Simulation summary

Crystal; Symmetry; System; lab value; Method; Remark; Result
cadmium hafnium oxide (CdHfO3); Cmcm; -; -; MACE-MPA-0 (machine-learned potential); -; ΔEf -2.6 eV per atom
magnesium lutetium cobalt oxide (MgLu2CoO6); R-3; -; -; vdW-DF; -; "average DOS within approximately ±0.2 eV of the Fermi level 0.544 states/eV per atom; spin polarization near the Fermi level -99.24 %; largest atomic spin magnetic moment 0.762 μB"
lithium cadmium iodide (Li2CdI4); P-42m; under biaxial strain of +2.4% in the (001) plane; -; r²SCAN+D3(BJ)-ATM; -; static dielectric constant 6
MgLuNO; Pmma; -; -; r2SCAN; -; CBM effective mass 0.31 m_0
CrB-type MoB; -; under biaxial strain of +3.6% in the (100) plane; -; WC; -; "average DOS within approximately ±0.2 eV of the Fermi level 0.497 states/eV per atom; avg. Fermi velocity vF 5.488 10⁵ m/s"
hafnium iridium carbide (Hf2Ir6C); Fm-3m; -; -; PBEsol; -; compression modulus 310 GPa
VPt; P4/mmm; +1% uniaxial strain along [001]; unstrained VPt (P4/mmm): volume = 14.08 Å³/atom (diffraction); optB88-vdW; -; cell volume per atom 14 Å³ per atom
ordered Hf0.5Zr1.5Zn; P4mm; -; -; PBEsol; -; cell volume per atom 20 Å³ per atom
aluminum phosphide (AlP); P42/mnm; [001] axis strained uniaxially by +3%; -; r2SCAN; -; mean lateral strain ε_lat -0.957 %
intermetallic NbPd2Al; P4/mmm; 8 GPa; -; HISS; -; lowest zone-center optical phonon frequency (negative if imaginary) 127.0 cm-1
intermetallic BaLi3; Pmmm; -; -; PBEsol; -; "lowest zone-center optical phonon frequency (negative if imaginary) 103.4 cm-1; λ 0.523; electronic mean free path at T = 300 K 4.099 nm"
intermetallic AgCuZn2; P63/mmc; -; -; LDA; -; average DOS within approximately ±0.2 eV of the Fermi level 0.359 states/eV per atom
PbSi7C2Ge6; Imm2; [001] axis strained uniaxially by -0.8%; -; r2SCAN; -; "average DOS within approximately ±0.4 eV of the Fermi level 0.189 states/eV per atom; ΔE vs. the undeformed cell 0.352 meV atom⁻¹; uniaxial stress σ (positive in tension) -0.707 GPa"
zirconium germanide (ZrGe); Fm-3m; -; ZrGe (Pnma): band gap = 0 eV (metallic, no gap); r2SCAN; -; theoretical Eg 0.0 eV
scandium silver fluoride (Sc2AgF8); C2/m; -; -; HSE06; -; lowest zone-center optical phonon frequency (negative if imaginary) 72.65 cm-1
Ta3Ru4Cu; Pmmm; +1.5% uniaxial strain along [001]; -; r2SCAN; without LO-TO splitting; highest Γ-point phonon frequency 231 cm-1
intermetallic Ta2Cu3IrAl2; P4mm; constrained to the Ta2Ru3IrAl2 lattice; -; vdW-DF-cx; -; average DOS within approximately ±0.2 eV of the Fermi level 0.609 states/eV per atom
Rb2AgRhH6; P-3m1; -; -; PET-MAD-S 1.6 (machine-learned potential); -; lowest zone-center optical phonon frequency (negative if imaginary) 48.81 cm-1
Cu2HgSiSe2S2; Fmm2; -; -; PET-MAD-S 1.6 (machine-learned potential); -; "transverse elastic wave velocity in the polycrystal 2.129 km s⁻¹; elastic-constant Debye temperature TD 258.0 K"
wurtzite AlSb; -; -; -; PBEsol; -; energy difference ΔE with respect to the zincblende phase 6.41 meV atom⁻¹
ordered ZnS0.25Te0.75; I-42m; -; -; PBEsol+D3; -; ΔEf -0.3 eV per atom
B5N2As2Sb; R3m; -; -; PBEsol; -; cell volume per atom 11 Å³ per atom
ordered Sn0.25Si0.375Ge0.375; Pm; -; -; GFN1-xTB (tight binding); -; cell volume per atom 25 Å³ per atom
tungsten titanium silicide (WTiSi2); P4mm; constrained to the WMoSi2 lattice; -; AM05; -; "average DOS within approximately ±0.2 eV of the Fermi level 0.491 states/eV per atom; avg. Fermi velocity vF 4.867 10⁵ m/s"